DFT results

1. weberite-type Ag2Te2O7: DFT (r2SCAN) a 7.291 Å, unit-cell edge length b 10.22 Å, unit-cell parameter c 7.568 Å, density ρ 6.866 g/cm³, average nearest-neighbor distance 1.992 Å, average nearest-neighbor distance around Ag (CN = 2) 2.401 Å; vs experimental value: a = 7.266, b = 10.143, c = 7.602 Å (on the paper's own axes)
2. La4HfAs5 (lanthanum hafnium arsenide) in I4: DFT-PBEsol a 9.381 Å, unit-cell parameter c 5.970 Å
3. YPd5Te (yttrium palladium telluride) in P4/mmm, La on the Y site, substituted fraction x = 1/4: DFT-PBEsol a 4.155 Å, unit-cell parameter c 7.296 Å, average distance from the dopant site to its 12 nearest neighbors 2.931 Å, relative change in volume per atom 1.115 %
4. Sn5Ge2Si9 in P1: DFT (r2SCAN) a 4.065 Å, unit-cell edge length b 7.154 Å, unit-cell parameter c 14.10 Å
5. Al4PAsSb2 in R3m: DFT (r2SCAN) a 4.156 Å, unit-cell parameter c 40.84 Å
6. Ca-Mg-Au compound CaMg2Au2 in P2/m: DFT (r2SCAN) a 4.193 Å, unit-cell edge length b 6.323 Å, unit-cell parameter c 4.204 Å
7. MgZn4Se4Te in Cm: hybrid DFT (HSE06) a 13.72 Å, unit-cell edge length b 4.132 Å, unit-cell parameter c 10.12 Å, density ρ 4.860 g/cm³, average nearest-neighbor distance 2.494 Å, β (conventional cell) 119.7 degrees
8. Pt-Pd compound Pt2Pd5 in C2/m: DFT (r2SCAN) a 8.753 Å, unit-cell edge length b 3.916 Å, unit-cell parameter c 6.181 Å, density ρ 14.60 g/cm³, average nearest-neighbor distance 2.748 Å, β (conventional cell) 97.85 degrees
9. Mo-Pd-Ag compound MoPd9Ag2 in P4/mmm, Cd on the Ag site, substituted fraction x = 1/4: DFT (r2SCAN) a 3.933 Å, unit-cell parameter c 11.90 Å, average distance from the dopant site to its 12 nearest neighbors 2.822 Å, relative change in volume per atom 0.442 %
10. V4FeGe3 in I4/mcm: DFT (r2SCAN) a 9.490 Å, unit-cell parameter c 4.774 Å, density ρ 7.377 g/cm³, average nearest-neighbor distance 2.478 Å, shortest interatomic distance 2.387 Å
11. Ni-Fe compound Ni3Fe in P4/mmm: DFT-PBEsol a 2.460 Å, unit-cell parameter c 6.998 Å, density ρ 9.094 g/cm³, average nearest-neighbor distance 2.460 Å, shortest interatomic distance 2.460 Å
12. γ-SrRh2As2, Sn on the As site, substituted fraction x = 1/10: DFT (r2SCAN) a 4.073 Å, unit-cell parameter c 12.20 Å, average distance from the dopant site to its 4 nearest neighbors 2.615 Å, relative change in volume per atom 1.476 %
13. Hf2ZrTiSi8 (hafnium zirconium titanium silicide) in C222, Al on the Si site (next to 2 Hf, 5 Si, 2 Ti and 1 Zr), dopant: Al, 6.25%: DFT (r2SCAN) a 8.556 Å, unit-cell edge length b 8.863 Å, unit-cell parameter c 5.004 Å, average distance from the dopant site to its 10 nearest neighbors 2.783 Å, relative change in volume per atom 1.014 %
14. Cu2CdSiS4 in Pmn21, Sb substituting for Cd, 1 in 4: DFT (r2SCAN) a 7.776 Å, unit-cell edge length b 6.372 Å, unit-cell parameter c 6.272 Å, average distance from the dopant site to its 4 nearest neighbors 2.709 Å, relative change in volume per atom 1.626 %
15. mullite-type Bi2Al4O9, As on the O site (site 3 of 4), substituted fraction x = 1/18: DFT (r2SCAN) a 8.181 Å, unit-cell edge length b 8.088 Å, unit-cell parameter c 5.805 Å, average distance from the dopant site to its 3 nearest neighbors 2.480 Å, relative change in volume per atom 7.093 %
16. SiAsS in P-1: HSE06+D3 a 4.406 Å, unit-cell edge length b 5.833 Å, unit-cell parameter c 6.267 Å, density ρ 3.123 g/cm³, average nearest-neighbor distance 2.226 Å, average nearest-neighbor distance around Si (CN = 4) 2.267 Å
17. Al3As2Sb in Pmn21: DFT (r2SCAN) a 4.132 Å, unit-cell edge length b 12.44 Å, unit-cell parameter c 5.818 Å
18. CaCoNiGe2 in I-4m2, Fe substituting for Co, 1 in 5: DFT-PBEsol a 3.950 Å, unit-cell parameter c 10.16 Å, average distance from the dopant site to its 4 nearest neighbors 2.324 Å, relative change in volume per atom 0.003 %
19. HfCdGa2 in C2/m: DFT (r2SCAN) a 5.987 Å, unit-cell edge length b 5.984 Å, unit-cell parameter c 3.995 Å, density ρ 9.986 g/cm³, average nearest-neighbor distance 2.907 Å, average nearest-neighbor distance around Cd (CN = 12) 2.938 Å
20. Mg-La-Co compound MgLa4Co in F-43m, Fe on the Co site, substituted fraction x = 1/4: DFT (r2SCAN) a 14.16 Å, average distance from the dopant site to its 6 nearest neighbors 2.876 Å, relative change in volume per atom -0.393 %
21. Sc2InS (scandium indium sulfide) in R-3m, Br on the S site, substituted fraction x = 1/7: DFT (r2SCAN) a 3.585 Å, unit-cell parameter c 22.75 Å, average distance from the dopant site to its 6 nearest neighbors 2.714 Å, relative change in volume per atom 1.056 %
22. Na2H4NiSe2O10 in P-1, Nb on the Se site, substituted fraction x = 1/4: hybrid DFT (HSE06) a 5.615 Å, unit-cell edge length b 5.968 Å, unit-cell parameter c 7.286 Å, average distance from the dopant site to its 4 nearest neighbors 1.853 Å, relative change in volume per atom 1.170 %
23. In2GaAl3N6 (indium gallium aluminum nitride) in Pm, Si on the N site (site 2 of 6), dopant: Si, 8.33%: DFT (r2SCAN) a 4.693 Å, unit-cell edge length b 3.225 Å, unit-cell parameter c 10.18 Å, average distance from the dopant site to its 4 nearest neighbors 2.409 Å, relative change in volume per atom 5.919 %
24. Mg-Tl-Ga compound Mg3Tl2Ga3 in C2/m: DFT-PBEsol a 6.225 Å, unit-cell edge length b 17.60 Å, unit-cell parameter c 4.311 Å, density ρ 6.769 g/cm³, average nearest-neighbor distance 2.960 Å, average nearest-neighbor distance around Tl (CN = 12) 3.220 Å
25. Hf2Zr2N3 (hafnium zirconium nitride) in Cm, C on the N site (site 3 of 6), substituted fraction x = 1/18: DFT-PBEsol a 5.528 Å, unit-cell edge length b 3.186 Å, unit-cell parameter c 21.21 Å, average distance from the dopant site to its 6 nearest neighbors 2.282 Å, relative change in volume per atom 0.382 %
26. Ti2GeO6 in P42/mnm, Hf on the Ti site, substituted fraction x = 1/8: DFT (r2SCAN) a 4.557 Å, unit-cell parameter c 8.873 Å, average distance from the dopant site to its 6 nearest neighbors 2.055 Å, relative change in volume per atom 1.782 %
27. Co-Pd-Ni compound CoPd2Ni9 in P4/mmm: DFT (r2SCAN) a 3.592 Å, unit-cell parameter c 10.58 Å
28. TiNbGe in P4/nmm: DFT (r2SCAN) a 3.648 Å, unit-cell parameter c 7.367 Å
29. SiGe in P63mc: DFT (r2SCAN) a 3.906 Å, unit-cell parameter c 19.37 Å
30. La2FeAlO6 (lanthanum iron aluminum oxide) in C2/m: hybrid DFT (HSE06) (remark: not the ground state) a 9.436 Å, unit-cell edge length b 5.437 Å, unit-cell parameter c 5.484 Å
31. Hf2ZrCN2 in C2/m, O on the N site, substituted fraction x = 1/10: DFT (r2SCAN) a 5.611 Å, unit-cell edge length b 9.765 Å, unit-cell parameter c 3.241 Å, average distance from the dopant site to its 6 nearest neighbors 2.367 Å, relative change in volume per atom 0.122 %
32. stibnite Sb2S3 in Pnma, Ge on the S site (2-fold site), substituted fraction x = 1/24: r2SCAN+rVV10 a 11.52 Å, unit-cell edge length b 3.857 Å, unit-cell parameter c 11.31 Å, average distance from the dopant site to its 2 nearest neighbors 2.536 Å, relative change in volume per atom 1.738 %